{"formula": "barium calcium tungstate", "sg": "#225", "xc": "PBEsol", "min. optical phonon freq. at Γ (imag. as negative) [1/cm]": -102.1, "relative permittivity εr (electronic contribution, averaged over directions)": 4.587, "long-wavelength index of refraction (isotropic average)": 2.142, "ne − no": 0.000}
{"formula": "intermetallic BaScPt2Zn", "sg": "#119", "xc": "SevenNet-0 (machine-learned potential)", "min. optical phonon freq. at Γ (imag. as negative) [1/cm]": 64.08}
{"formula": "intermetallic Nb2Pd2LiAg", "sg": "#38", "case": "keeping the Zr2Pd2LiAg lattice", "xc": "PBEsol", "min. optical phonon freq. at Γ (imag. as negative) [1/cm]": -85.93}
{"formula": "Ta4NiIr7", "sg": "C2/m", "case": "+1% biaxial strain in the (001) plane", "xc": "PBEsol", "min. optical phonon freq. at Γ (imag. as negative) [1/cm]": 64.74}
{"formula": "GaAl2P3", "sg": "Immm", "xc": "LDA", "enthalpy of formation [eV/atom]": -0.28}
{"formula": "gold", "sg": "#166", "xc": "PBEsol", "V/N [A^3/atom]": 17.0, "experiment": "Au (Fm-3m): volume 16.88 Å³/atom (293 K, diffraction)"}
{"formula": "barium thallium tantalum oxide Ba2TlTaO6", "sg": "#225", "xc": "HSE06", "V/N [A^3/atom]": 14.9}
{"formula": "MoSe2Te2W", "sg": "#156", "xc": "r²SCAN+rVV10", "ρ_calc [g/cm3]": 8.308, "avg. NN distance rNN [angstrom]": 2.600, "lattice parameter a [angstrom]": 3.419, "c-axis length [angstrom]": 13.68, "mean Mo-site bond distance (CN = 6) [angstrom]": 2.626}
{"formula": "Ir2CoNi", "sg": "C2/m", "xc": "MS0", "calculated band-gap energy [eV]": 0.00}
{"formula": "Br2CdClRb", "sg": "#11", "xc": "WC", "calculated direct gap Eg,dir [eV]": 3.104}
{"formula": "CaB2SiO6", "sg": "R-3", "xc": "PBEsol", "enthalpy of formation [eV/atom]": -2.77}
{"formula": "intermetallic TaAg2In", "sg": "#99", "case": "keeping the ZrAg2In lattice", "xc": "HSE06", "N(E) within ~0.2 eV of EF [states/eV per atom]": 0.400, "Fermi velocity averaged over the Fermi surface [10⁵ m/s]": 5.995}
{"formula": "lanthanum tantalum carbide LaTaC2", "sg": "#166", "xc": "r2SCAN", "V/N [A^3/atom]": 14.6}
{"formula": "indium gallium nitride In5GaN6", "sg": "#157", "xc": "evGW@r²SCAN", "calculated direct gap Eg,dir [eV]": 0.385}
{"formula": "rhombohedral nickel carbide", "case": "+2% isotropic strain within the (10-10) plane", "xc": "r2SCAN", "c-axis length [angstrom]": 13.08, "ρ_calc [g/cm3]": 8.009, "avg. NN distance rNN [angstrom]": 1.869, "shortest bond length from Ni to its first coordination sphere [angstrom]": 1.868, "longest Ni bond length in the first coordination shell [angstrom]": 1.884, "strain along the (10-10) plane normal [%]": -2.203, "experiment": "unstrained Ni3C (trigonal, R-3c): a = 4.583, c = 12.99 Å, density 7.957 g/cm³"}
{"formula": "BeCd2S2Se", "sg": "I-4m2", "xc": "PET-OMAD-S (machine-learned potential)", "enthalpy of formation [eV/atom]": -0.67}